DFT results

Calculations on ordered Si0.5Ge2.5N4 (Pm) with HSE06@PBE yield a calculated lowest direct bandgap of 3.577 eV.
Calculations on wurtzite Si0.5Ge0.5 (+3% isotropic strain within the (0001) plane) with GFN1-xTB (tight binding) yield a calculated lowest direct bandgap of 0.366 eV.
Calculations on ordered Cd0.2Mg0.8O (I-4m2) (-0.8% isotropic strain within the (001) plane) with B3LYP yield a calculated lowest direct bandgap of 3.744 eV.
Calculations on Li2Ga2Se3S (Cm) (+1% isotropic strain within the (001) plane) with rSCAN yield a calculated lowest direct bandgap of 0.164 eV.
As measured, MgSiAs2 (I-42d) has a band gap of 1.83 eV. Calculations on chalcopyrite MgSiAs2 with DFT (r2SCAN) yield a calculated lowest direct bandgap of 1.523 eV.
With HSE06@PBE, we obtain for LaLuAl2O6 (P4/mmm) (pressure: 10 GPa) a calculated lowest direct bandgap of 5.505 eV.
Calculations on Sr3ZrTi2O9 (P-3m1) with DFT-LDA yield a calculated lowest direct bandgap of 2.407 eV.
Calculations on WMo3S6Se2 (Pm) (+0.5% uniaxial strain along [010]) with GW (G0W0@PBE) yield a calculated lowest direct bandgap of 1.916 eV.
Experimentally, K3Sb (hexagonal, P63/mmc) has a band gap of 1.1 eV (n-type photocathode). With DFT (PBEsol), we obtain for K3Sb (P63/mmc) (-1% biaxial strain in the (0001) plane) a calculated lowest direct bandgap of 0.469 eV.
With DFT (PBE), we obtain for KLaTi2O6 (Fm-3m) a calculated lowest direct bandgap of 1.823 eV.
With DFT (PBEsol), we obtain for Ge2ZrTiO6 (P4mm) a calculated lowest direct bandgap of 2.451 eV.
With HSE06@PBE, we obtain for GeSi2 (C2/m) a calculated lowest direct bandgap of 0.933 eV.
With PBEsol+D3(BJ), we obtain for BeCd4Se2Te3 (Cm) (uniaxial ε_[001] = +2%, ε⊥ = 0) a calculated lowest direct bandgap of 0.461 eV.
With DFT (PBE), we obtain for ScInO3 (P63/mmc) a calculated lowest direct bandgap of 2.206 eV.
With PBE0, we obtain for ordered GeTe0.5Se0.5 (R3m) (-3% (0001) biaxial strain, out-of-plane dimension fixed) a calculated lowest direct bandgap of 0.831 eV.
Calculations on InGaPAs (R3m) (+1% biaxial strain in the (0001) plane) with DFT (PBE) yield a calculated lowest direct bandgap of 0.149 eV.
Calculations on ScGe2SbSe5 (P3m1) with GLLB-SC yield a calculated lowest direct bandgap of 1.070 eV.
Calculations on GeSc2Te4 (R-3m) with hybrid DFT (HSE06) yield a calculated lowest direct bandgap of 1.533 eV.
Calculations on CdZnSn2O6 (R3) with DFT (PBEsol) yield a calculated lowest direct bandgap of 1.097 eV.
Experimentally, NaTaO3 (Pnma) has a band gap of 4.0 eV (perovskite, powder, solid-state synthesis at 850 °C). Calculations on orthorhombic NaTaO3 (Pnma) with HSE06@PBE yield a calculated lowest direct bandgap of 4.512 eV.
With HSE06@PBE, we obtain for AlB5N6 (Amm2) a calculated lowest direct bandgap of 4.446 eV.
Calculations on CsTaS3 (P63mc) (-2% isotropic strain within the (0001) plane) with HSE06@PBE yield a calculated lowest direct bandgap of 1.252 eV.
With DFT-LDA, we obtain for ordered AlP0.5As0.5 (R3m) a calculated lowest direct bandgap of 1.949 eV.
With DFT (PBE), we obtain for Sr2AlTaO6 (P4/mmm) a calculated lowest direct bandgap of 1.760 eV.